Computed values

Se [C2]
functional: PBE+D3(BJ)
shear modulus (VRH average): 18.72 GPa
E_Hill: 45.72 GPa
Poisson's ratio (Voigt–Reuss–Hill average): 0.221
experiment: Se (P3121): shear modulus = 9 GPa; Se (amorphous): Young's modulus = 10.3 GPa (293 K), Poisson's ratio = 0.322 (293 K)

antimony triselenide (Sb2Se3), neutral antimony vacancy defect (Vac_Sb) (6-fold site) in a sheet, periodic cell with 30 atoms
functional: PBE
work function φ: 5.3 eV

tetragonal CuSnPF [P4/mmm], neutral copper vacancy defect (Vac_Cu), periodic cell with 32 atoms
functional: PBE
mean radial shift ⟨Δr⟩ of the defect's first neighbours (negative if inward): 0.059 Å
largest host-atom relaxation distance: 0.188 Å

trigonal Sn3TiO8 [P3m1]
functional: PBE+U
V/N: 29 Å^3/atom

orthorhombic tungsten diphosphide (WP2) [Cmc21]
functional: PBEsol
a-axis lattice constant: 3.151 Å
cell length b: 11.14 Å
lattice constant c: 4.960 Å
mass density: 9.372 g/cm3
average nearest-neighbor distance ⟨d_NN⟩: 2.268 Å
minimum nearest-neighbour distance: 2.164 Å
experiment: a = 3.164, c = 4.98 Å (orthorhombic Cmc2_1, powder X-ray diffraction, on the paper's own axes), density = 9.17 g/cm³ (MoP2 type)

Ge2SiN4 [P21/m], (010) surface, 4.5 Å film
functional: HSE06@PBE
theoretical E_g (direct): 1.833 eV

trigonal ZnCd2MgS4 [P3m1], neutral zinc vacancy defect (Vac_Zn), vs. pure elements, 32 atoms/cell
functional: PBE
remark: doubtful: it includes the strain energy of another functional's geometry
formation enthalpy: 4.0 eV

rhombohedral SnCdSb2 [R3m], substitutional indium on the cadmium site (In_Cd), 1/7 substitution
functional: PBEsol
substitutional energy: -0.2 eV

delta-titanium dihydride [Fm-3m], substitutional lead on the titanium site (Pb_Ti), 1/8 substitution
functional: TPSS
average DOS within approximately ±0.4 eV of the Fermi level: 0.473 states/eV per atom

hexagonal Ga2CaP2 [P63/mmc], neutral hydrogen at an interstitial site (H_i), periodic cell with 30 atoms
functional: PBE
remark: doubtful
total magnetization of the cell: 0.379 μB
maximum atom-resolved spin moment: 0.029 μB

rhombohedral Cu4PdLa [R3m], neutral copper vacancy defect (Vac_Cu) (11-fold site), periodic cell with 24 atoms
functional: PBEsol
mean radial shift ⟨Δr⟩ of the defect's first neighbours (negative if inward): 0.009 Å
largest host-atom relaxation distance: 0.183 Å

monoclinic InCo2Sb(100) [C2/m], 12.1 Å thin film
functional: PBEsol
γ_surf: 1.4 J/m2